According to r2SCAN+U ΔSCF, scaled to measurement, Sr3Ga3SbSi2O14 (space group P321) has an E_abs(Ce³⁺, lowest 4f→5d) of 3.74 eV and a photon energy of Ce(III) 5d-4f luminescence of 3.43 eV.

According to r2SCAN+U ΔSCF, scaled to measurement, BaN2Si (space group Cmce, No. 64) has an E_abs(Ce³⁺, lowest 4f→5d) of 3.11 eV and a photon energy of Ce(III) 5d-4f luminescence of 2.38 eV.

At the r2SCAN+U ΔSCF, scaled to measurement level, SrAlSiN3 (space group Cc) shows an E_abs(Ce³⁺, lowest 4f→5d) of 2.86 eV and a photon energy of Ce(III) 5d-4f luminescence of 2.51 eV.

At the r2SCAN+U ΔSCF, scaled to measurement level, Cl6Gd3N (space group P-1, No. 2) shows an E_abs(Ce³⁺, lowest 4f→5d) of 3.03 eV.

At the r2SCAN+U ΔSCF, scaled to measurement level, CaI3K (space group Cmcm, No. 63) shows an E_abs(Ce³⁺, lowest 4f→5d) of 3.13 eV and a photon energy of Ce(III) 5d-4f luminescence of 3.03 eV.

At the r2SCAN+U ΔSCF, scaled to measurement level, Br8K2Sr3 (space group C2/m, No. 12) shows an E_abs(Ce³⁺, lowest 4f→5d) of 3.48 eV and a photon energy of Ce(III) 5d-4f luminescence of 3.36 eV.

According to PBEsol ΔSCF, scaled to measurement, perovskite LaLuO3 has an E_abs(Ce³⁺, lowest 4f→5d) of 3.90 eV and a photon energy of Ce(III) 5d-4f luminescence of 3.49 eV.